Computed values

crystal	symmetry	method	remark	result	lab value
hexagonal perovskite Ba$_{5}$Ta$_{4}$O$_{15}$	-	DFT-PBEsol	-	a 5.765 Å; c 11.770 Å	a = 5.79, c = 11.802 Å (powder XRD)
spinel cadmium chromium sulfide	No. 227	r2SCAN+D3	D3 may have made this false	spin moment per Cr atom 2.79 μB	ordered moment 3 μB (normal cubic spinel, single crystal, for Cr, 2 K, SQUID magnetometry)
NiWO4	P2/c	DFT-r2SCAN	-	E$_{form}$ -2.0 eV per atom	formation enthalpy -1127 kJ/mol
Ti$_{2}$CS	No. 194	BLYP	-	bulk modulus B 161 GPa	bulk modulus 191 GPa (powder, synchrotron X-ray diffraction in a diamond anvil cell to 47 GPa)
Na5Al3F14	P4/mnc	r2SCAN+rVV10	-	E$_{form}$ -3.6 eV per atom	formation enthalpy -7581.4 kJ/mol (chiolite, single crystal, 298.15 K, solid-electrolyte emf)
niningerite (magnesium sulphide)	-	PET-OMat (a learned potential that was trained on PBE), at its own relaxed structure and not DFT's	-	E$_{form}$ -1.4 eV per atom	formation enthalpy -346 kJ/mol (298.15 K)
η-TiNi$_{3}$	-	vdW-DF2	-	shear modulus of a randomly oriented polycrystal 78.6 GPa; isotropic Young's modulus 203 GPa; isotropic Poisson's ratio 0.291; elastic stiffness constant C$_{11}$ 276 GPa; elastic stiffness constant C$_{12}$ 111 GPa; elastic stiffness constant C$_{13}$ 97.3 GPa	-
Na$_{2}$CdSnS$_{4}$	No. 5	DFT-PBE	-	average volume per atom 28 Å³/atom	-
orthorhombic heptachromium tricarbide	-	SCAN	-	E$_{form}$ 0.1 eV per atom	formation enthalpy -149.2 kJ/mol (298 K, adiabatic oxygen combustion calorimetry)
hübnerite (manganese(II) tungstate)	-	PBE+U	-	NAC-corrected ω$_{max}$ at Γ 858 cm-1	-
wurtzite beryllia	-	B3LYP	-	computed bandgap 10.1 eV	band gap 10.6 eV (wurtzite)
antifluorite lithium selenide	-	vdW-DF3-opt2	-	computed bandgap 2.9 eV	-
tetragonal potassium tetrahydroborate	-	HSEsol	-	computed bandgap 7.2 eV	-
L12 ScAl3	Pm-3m	DFT-r2SCAN	-	average volume per atom 17 Å³/atom	-
cubic thoria	-	r2SCAN0	-	shear modulus of a randomly oriented polycrystal 101 GPa; isotropic Young's modulus 261 GPa; isotropic Poisson's ratio 0.293; elastic stiffness constant C$_{11}$ 394 GPa; elastic stiffness constant C$_{12}$ 119 GPa; elastic stiffness constant C$_{13}$ 119 GPa	shear modulus 100.6 GPa (polycrystal, 298 K, resonance), Young's modulus 240 GPa (cubic), Poisson's ratio 0.28 (cubic), C11 367 GPa (fluorite, single crystal, 300 K, ultrasonic pulse-echo), C12 106 GPa (fluorite, single crystal)
indium(III) arsenide (InAs)	-	DFT (LDA)	-	E$_{form}$ -0.2 eV per atom	formation enthalpy -57.8 kJ/mol
KEuPSe4	P21/m	r2SCANh	-	spin moment per Eu atom 6.92 μB	-
Mg2Pb	Fm-3m	DFT-HSE06	-	computed bandgap 0.2 eV	-
zero-dimensional perovskite tetracesium lead hexabromide	No. 167	DFT-HSE06	-	NAC-corrected ω$_{max}$ at Γ 123 cm-1	-
Y-123 (Ba$_{2}$YCu$_{3}$O$_{7}$)	No. 47	revTPSS	-	average volume per atom 13 Å³/atom	volume 13.33 Å³/atom (diffraction)
cesium manganese tribromide (CsMnBr$_{3}$)	No. 194	B3LYP	from a calculation that gave no moduli	elastic stiffness constant C$_{11}$ 17.0 GPa; elastic stiffness constant C$_{12}$ 6.4 GPa; elastic stiffness constant C$_{13}$ 3.3 GPa; elastic stiffness constant C$_{33}$ 32.6 GPa; elastic stiffness constant C$_{44}$ -0.2 GPa; elastic stiffness constant C$_{66}$ 5.3 GPa	C33 39.3 GPa (single crystal, 298 K, ultrasonic phase comparison), C44 2.9 GPa (single crystal, 298 K, ultrasonic phase comparison)
AgIO3	Pca21	HSEsol	-	average volume per atom 15 Å³/atom	volume 15.94 Å³/atom (diffraction)
double perovskite lanthanum magnesium titanate	-	r2SCANh	-	average volume per atom 12 Å³/atom	volume 12.10 Å³/atom (diffraction)
Zr2SnC MAX phase	P63/mmc	PBE+D3	-	a 3.336 Å; c 14.617 Å	a = 3.358, c = 14.57 Å (211 MAX phase)